formula  symmetry  experimental value  method  remark  highest optical phonon frequency at Γ [cm^-1]
AgBS2  P21  -  DFT (LDA)  without LO-TO splitting  897
Rb2TeCl6  I4/m  Rb2TeCl6 (Fm-3m): highest zone-centre phonon 300 cm⁻¹ (powder, Raman)  PET-MAD-S 1.6+D3(BJ) (machine-learned potential)  without LO-TO splitting  296
La6Ag2Zn  P-3m1  -  PET-MAD-S 1.6 (machine-learned potential)  without LO-TO splitting  123
ordered Cd0.2Zn0.8Se0.8Te0.2  R3m  -  Stillinger-Weber (force field)  without LO-TO splitting  326